Simulation summary

DFT-PBE gives TaWS3Se (P3m1, trigonal) a density of states within about 0.2 eV of the Fermi level of 0.406 states/eV per atom.
DFT-PBE gives NbSSe (P-6m2, hexagonal) a density of states within about 0.2 eV of the Fermi level of 0.891 states/eV per atom.
DFT-PBE gives copper gallium selenide (CuGaSe2) (I4_1/amd, tetragonal) a density of states within about 0.2 eV of the Fermi level of 0.401 states/eV per atom and an energy relative to the I-42d structure of 227.7 meV/atom.
DFT-PBEsol predicts that NiCoGeSi (P4mm, tetragonal) (+3% biaxial strain in the (100) plane, other dimensions held) has a density of states within about 0.2 eV of the Fermi level of 0.544 states/eV per atom, a mean Fermi velocity of 3.154 10⁵ m/s, an energy relative to the unstrained cell of 25.13 meV/atom and a mean in-plane stress, positive in tension of 10.65 GPa.
PBE+U gives La2FeAlO6 (P4/mmm) a density of states within about 0.2 eV of the Fermi level of 0.030 states/eV per atom and a spin polarisation near the Fermi level of -5.55 %.
LAK predicts that Mo2Co2NiSi4 (P3m1) (+3% biaxial strain in the (0001) plane) (remark: doubtful: the k-mesh, or the interpolation on it, may be too coarse) has a density of states within about 0.2 eV of the Fermi level of 0.576 states/eV per atom.
MS2 gives Ta3Ge2Si4 (Fmm2, orthorhombic) a density of states within about 0.2 eV of the Fermi level of 0.265 states/eV per atom.
DFT-r2SCAN predicts that ZnCu2GeTe4 (I-42m, tetragonal) (remark: doubtful) has a density of states within about 0.2 eV of the Fermi level of 0.042 states/eV per atom.
PBE+D3(BJ) predicts that 1T-TiSe2 (at 2 GPa) has a density of states within about 0.2 eV of the Fermi level of 0.316 states/eV per atom, a mean Fermi velocity of 4.485 10⁵ m/s, a Drude plasma energy (mean over directions) of 3.098 eV, a Drude plasma energy (in the basal plane) of 3.393 eV, a Drude plasma energy (along c) of 2.401 eV and a resistivity times mean free path, ρλ (mean over directions) of 26.36 10⁻¹⁶ Ω m². In the lab, TiSe2 (P-3m1) at ambient pressure shows a plasma energy of 0.992 eV (single crystal, in the basal plane, 300 K, Drude-Lorentz fit to infrared reflectance).
DFT (LDA) predicts that zirconium phosphide (ZrP2) (P6/mmm, hexagonal) (on the lattice of YP2) has a density of states within about 0.2 eV of the Fermi level of 0.559 states/eV per atom and a mean Fermi velocity of 7.239 10⁵ m/s.
DFT (LDA) predicts that WTaCN (Pmm2, orthorhombic) has a density of states within about 0.2 eV of the Fermi level of 0.097 states/eV per atom.
DFT-PBEsol gives rock-salt NiO (+1% biaxial strain in the (001) plane) (remark: not the ground state) a density of states within about 0.2 eV of the Fermi level of 0.878 states/eV per atom, a mean Fermi velocity of 3.586 10⁵ m/s, a spin polarisation near the Fermi level of -20.20 %, a largest spin moment on one atom of 0.961 μB, an energy relative to the unstrained cell of 1.202 meV/atom and a mean in-plane stress, positive in tension of 2.430 GPa. Experimentally, unstrained NiO (Fm-3m) has an ordered moment of 1.77 μB (for Ni).
RPBE gives Mn6PtNiN2 (P4/mmm) a density of states within about 0.2 eV of the Fermi level of 1.180 states/eV per atom.
vdW-DF-C09 gives the Au-Co-In compound AuCo3In4 (P3m1, trigonal) a density of states within about 0.2 eV of the Fermi level of 0.918 states/eV per atom, a spin polarisation near the Fermi level of -52.49 % and a largest spin moment on one atom of 1.595 μB.
DFT-PBE gives strontium magnesium rhenium oxide (Sr2MgReO6) (Fm-3m, cubic) a density of states within about 0.2 eV of the Fermi level of 0.374 states/eV per atom, a spin polarisation near the Fermi level of 75.20 % and a largest spin moment on one atom of 0.418 μB.
DFT-PBE gives Hf2CSi (Pmmn, orthorhombic) (at 3 GPa) a density of states within about 0.2 eV of the Fermi level of 0.259 states/eV per atom.
DFT-PBE gives Nb4AsP3 (Cm, monoclinic) (remark: doubtful) a density of states within about 0.2 eV of the Fermi level of 0.161 states/eV per atom.
PBE+D2 gives V2CN (P4/mmm) (-0.8% biaxial strain in the (110) plane) a density of states within about 0.2 eV of the Fermi level of 0.645 states/eV per atom, a mean Fermi velocity of 4.608 10⁵ m/s, an energy relative to the unstrained cell of 2.548 meV/atom and a mean in-plane stress, positive in tension of -6.057 GPa.
DFT-r2SCAN gives titanium indium aluminum carbide (Ti6InAlC2) (P4/mmm, tetragonal) (+6.75% shear strain between [001] and [100]) a density of states within about 0.2 eV of the Fermi level of 0.639 states/eV per atom, an energy relative to the unstrained cell of 19.26 meV/atom and a shear stress of 5.980 GPa.
DFT-r2SCAN gives NiAs-type TiTe (P6_3/mmc, hexagonal) a density of states within about 0.2 eV of the Fermi level of 0.744 states/eV per atom and a mean Fermi velocity of 2.102 10⁵ m/s.
DFT-PBEsol gives the Li-Pt compound LiPt7 (Fm-3m, cubic) a density of states within about 0.2 eV of the Fermi level of 1.119 states/eV per atom.
optB88-vdW predicts that AuSbSSe (R3m, rhombohedral) has a density of states within about 0.2 eV of the Fermi level of 0.712 states/eV per atom and a mean Fermi velocity of 4.066 10⁵ m/s.
WC gives the Co-Ni-Al compound CoNiAl2 (Cmmm, orthorhombic) (+1% biaxial strain in the (001) plane) a density of states within about 0.2 eV of the Fermi level of 0.588 states/eV per atom.
DFT-PBE gives iron cobalt boride (FeCoB2) (P2_1/m, monoclinic) (-0.8% biaxial strain in the (001) plane) a density of states within about 0.2 eV of the Fermi level of 0.647 states/eV per atom, a spin polarisation near the Fermi level of -65.34 %, a largest spin moment on one atom of 1.101 μB, an energy relative to the unstrained cell of 1.384 meV/atom and a mean in-plane stress, positive in tension of -3.614 GPa.
DFT-r2SCAN gives a sheet of VMoSe2Te2 a density of states within about 0.2 eV of the Fermi level of 0.436 states/eV per atom.
optB88-vdW predicts that Pd has a density of states within about 0.2 eV of the Fermi level of 2.231 states/eV per atom, a mean Fermi velocity of 2.759 10⁵ m/s, a shear modulus (Hill average) of 45.35 GPa, a Young's modulus (Hill average) of 125.0 GPa, an elastic constant C11 of 202.3 GPa and an elastic constant C12 of 154.1 GPa. When it is measured, the shear modulus is 46.15 GPa (cubic, 298 K), the Young's modulus is 121 GPa, the C11 is 227.1 GPa (fcc, 298 K) and the C12 is 173 GPa (single crystal, 298 K).
DFT-PBEsol predicts that SnGe (C2/m) (+3% biaxial strain in the (010) plane) has a density of states within about 0.2 eV of the Fermi level of 0.458 states/eV per atom, an energy relative to the unstrained cell of 14.14 meV/atom and a mean in-plane stress, positive in tension of 0.850 GPa.
DFT-PBE predicts that TaSiC2 (P6_3mc, hexagonal) has a density of states within about 0.2 eV of the Fermi level of 0.338 states/eV per atom.
optB88-vdW gives titanium niobium tantalum carbide (Ti2NbTa2C5) (R3m, rhombohedral) (at 3 GPa) a density of states within about 0.2 eV of the Fermi level of 0.304 states/eV per atom.
DFT-PBEsol predicts that NbWCN (P3m1) (+2.25% biaxial strain in the (0001) plane) has a density of states within about 0.2 eV of the Fermi level of 0.171 states/eV per atom, a mean Fermi velocity of 3.074 10⁵ m/s, an energy relative to the unstrained cell of 26.60 meV/atom and a mean in-plane stress, positive in tension of 16.84 GPa.
optB88-vdW gives niobium tungsten telluride (NbWTe4) (P-6m2, hexagonal) a density of states within about 0.2 eV of the Fermi level of 0.549 states/eV per atom.
DFT-PBEsol gives LaPd2 (P6/mmm) a density of states within about 0.2 eV of the Fermi level of 0.613 states/eV per atom and a mean Fermi velocity of 4.157 10⁵ m/s.